Calculated properties

3C-silicon carbide (space group No. 216) | DFT-LDA (remark: doubtful: it includes the strain energy of another functional's geometry) | energy of formation -0.28 eV/atom; vs observed: formation enthalpy -62.7 kJ/mol (3C, 298 K)
CeMg2Si2-type BaPd2As2 | DFT (PBEsol) | resistivity times mean free path, ρλ (along c) 34.99 10⁻¹⁶ Ω m²
ScNbInC (space group P-6m2) | PET-OMat-S (machine-learned potential) | elastic constant C44 57.34 GPa
antimony trisulfide, two-dimensional structure, in-plane εxx = εyy = +2% | r2SCAN+D4 | ionization energy 6.32 eV
delafossite CuInO2 (space group R-3m) | DFT (PBEsol) | bulk modulus 135 GPa
GeTi3O8 (space group No. 149), -1.5% [0001] uniaxial strain | r2SCAN meta-GGA | energy relative to the unstrained cell 1.262 meV/atom | uniaxial stress, positive in tension -0.993 GPa
Pb3ZnSe4 (space group No. 166) | MACE-MPA-0 (machine-learned potential) | energy of formation -0.50 eV/atom
rock-salt LiCl (space group Fm-3m) | PBE0@PBE | theoretical band gap 8.34 eV; vs observed: band gap 9.4 eV (rock salt, mostly low-temperature values)
cubic sodium selenoantimonate, +2.4% equibiaxial strain in (001), other strain components zero | DFT (PBE) | energy relative to the unstrained cell 3.172 meV/atom | mean in-plane stress, positive in tension 0.939 GPa
half-Heusler ZrPtGe (space group F-43m), on the lattice of TiPtGe | HSEsol | theoretical band gap 1.78 eV
PtSTe (space group P-6m2) | PBE+D3(BJ) | density of states within about 0.2 eV of the Fermi level 0.565 states/eV per atom
germanium (space group No. 139) | DFT (PBEsol) (remark: doubtful) | elastic constant C44 38.72 GPa | Poisson's ratio (Hill average) 0.254 | Vickers hardness (empirical estimate) 5.495 GPa | longitudinal speed of sound in a polycrystal 4.704 km/s | transverse speed of sound in a polycrystal 2.702 km/s | elastic Debye temperature 308.9 K; vs observed: Ge (Fd-3m): Poisson's ratio 0.278 (close to -s12/s11, cube-axis value), Knoop hardness 7.65 GPa, longitudinal speed of sound 5.5 km/s (single crystal), transverse speed of sound 3.1 km/s (293 K); Ge (diamond structure, Fd-3m): Debye temperature 370 K (approximate value)